{"compound": "Mg4Ag3PtSb4", "space_group": "P-43m", "method": "DFT (PBEsol)", "remark": "doubtful", "E_mix (ref. MgPtSb and MgAgSb, both F-43m) [meV atom⁻¹]": -7.229}
{"compound": "Lu2RuNi3", "space_group": "R-3m", "system": "-2.4% (10-10) biaxial strain", "method": "DFT (PBEsol)", "remark": "without LO-TO splitting", "ω_max(Γ) [cm^-1]": 317}
{"compound": "PbSnO3", "space_group": "C2/m", "method": "rVV10", "calculated minimum direct band gap [eV]": 1.906, "experiment": "PbSnO3 (Fd-3m): band gap 2.8 eV (powder, UV-vis diffuse reflectance)"}
{"compound": "wulfenite (PbMoO4)", "space_group": "I41/a", "system": "at 3 GPa", "method": "r2SCAN meta-GGA", "length of lattice vector a [angstrom]": 5.402, "unit-cell parameter c [angstrom]": 11.86, "crystallographic density Dx [g/cc]": 7.047, "average nearest-neighbor distance [angstrom]": 1.907, "minimum first-shell coordination distance d_min of Pb [angstrom]": 2.573, "longest Pb–neighbour distance in the first coordination sphere [angstrom]": 2.599, "experiment": "PbMoO4 (scheelite, I41/a) at ambient pressure: density 6.816 g/cm³ (298 K, X-ray diffraction); PbMoO4 (wulfenite, I41/a) at ambient pressure: a = 5.412, c = 12.103 Å"}
{"compound": "PbHg2MgTe4", "space_group": "I-4", "system": "on the lattice of CdHg2MgTe4", "method": "DD-RSH-CAM+SOC", "calculated minimum direct band gap [eV]": 1.873}
{"compound": "cubic AlN", "space_group": "F-43m", "system": "pressurized to 8 GPa", "method": "PBEsol on HSE06 bands + spin-orbit coupling", "direction-averaged μe at 300 K [cm²/Vs]": 574.1, "μh (300 K, directional average) [cm²/Vs]": 25.26, "experiment": "AlN (P63mc) at ambient pressure: electron mobility 426 cm²/(V s); AlN (wurtzite, P63mc) at ambient pressure: hole mobility 14 cm²/(V s) (highest value)"}
{"compound": "Nb2Ru", "space_group": "I4/mmm", "method": "BEEF-vdW", "atomic volume [Å³/atom]": 16.8}
{"compound": "Hf2Sn", "space_group": "I4/mcm", "system": "lattice fixed to that of Hf2Ge", "method": "DFT (PBEsol)", "ρph(300 K) in the ab plane [μΩ-cm]": 26.37, "c-axis electron-phonon resistivity at 300 K [μΩ-cm]": 12.30, "electron-phonon mass enhancement parameter λ": 0.203, "mean free path le of conduction electrons at 300 K [nm]": 13.08}
{"compound": "CaBe2N2", "space_group": "I4/mcm", "method": "r2SCAN meta-GGA", "crystallographic density Dx [g/cc]": 2.718, "average nearest-neighbor distance [angstrom]": 1.816, "length of lattice vector a [angstrom]": 5.536, "unit-cell parameter c [angstrom]": 6.865, "mean bond length between the Ca site and its 16 nearest neighbours [angstrom]": 2.728, "experiment": "a = 5.561, c = 6.88 Å (diffraction)"}
{"compound": "C5P4", "space_group": "R3c", "method": "rVV10", "compression modulus [GPa]": 9}
{"compound": "Fr2Rb6Te3Se", "space_group": "Fmm2", "method": "DD-RSH-CAM", "calculated bandgap [eV]": 3.42}
{"compound": "Rb2Te5", "space_group": "C2/m", "method": "r2SCAN meta-GGA", "crystallographic density Dx [g/cc]": 4.758, "average nearest-neighbor distance [angstrom]": 3.101, "length of lattice vector a [angstrom]": 11.70, "b-axis length [angstrom]": 9.285, "unit-cell parameter c [angstrom]": 5.828, "conventional unit-cell parameter β [deg]": 116.9, "experiment": "a = 12.144, b = 9.124, c = 5.75 Å (experimental cell quoted from ICSD 30734, on the paper's own axes)"}
{"compound": "Mg4CuZn", "space_group": "I422", "method": "r2SCAN meta-GGA", "atomic volume [Å³/atom]": 18.5}
{"compound": "Cu6Al2B", "space_group": "Fm-3m", "method": "HSEsol+SOC", "DOS within ~0.2 eV of EF [states/eV per atom]": 0.186}
{"compound": "BaAg2SeTe", "space_group": "P3m1", "method": "HSE06 hybrid DFT", "calculated minimum direct band gap [eV]": 1.345}
{"compound": "Pt4Ag", "space_group": "R-3m", "method": "DFT (PBEsol)", "formation enthalpy [eV atom⁻¹]": 0.00}
{"compound": "Ni7Ag", "space_group": "Fm-3m", "system": "lattice fixed to that of Pd7Ag", "method": "r2SCAN meta-GGA", "degree of spin polarisation around EF [%]": -76.78, "highest spin moment of any atom [μ_B]": 0.910}
{"compound": "Ti6Nb3Ni2Pd", "space_group": "Cmmm", "method": "MACE-MPA-0 (machine-learned potential)", "isotropic aggregate VS [km s⁻¹]": 1.980, "θD^el [K]": 265.4}
{"compound": "Li6SbO5I", "space_group": "F-43m", "method": "r2SCAN meta-GGA", "lowest ω_opt(Γ) (< 0 if imaginary) [cm^-1]": 86.97, "orientationally averaged electronic relative permittivity εr,∞": 3.319, "n∞ (orientational average)": 1.822, "optical anisotropy Δn (ne − no)": 0.000}
{"compound": "CdLa2SiO6", "space_group": "R-3", "method": "AM05", "electron band mass [m₀]": 0.65}
{"compound": "Sc2CdGa3", "space_group": "P3m1", "method": "DFT (PBEsol)", "calculated bandgap [eV]": 0.00}
{"compound": "FeNiO3", "space_group": "R-3", "method": "DFT (PBEsol)", "DOS within ~0.2 eV of EF [states/eV per atom]": 0.595, "highest spin moment of any atom [μ_B]": 1.130}
{"compound": "InGa4As2Sb3", "space_group": "R3m", "system": "-0.75% uniaxial deformation along [0001]", "method": "r2SCAN meta-GGA", "lowest ω_opt(Γ) (< 0 if imaginary) [cm^-1]": 34.02}
{"compound": "wurtz-stannite Cu2CdSiSe4", "system": "+1% uniaxial deformation along [100]", "method": "DFT (PBEsol)", "remark": "without LO-TO splitting", "ω_max(Γ) [cm^-1]": 404}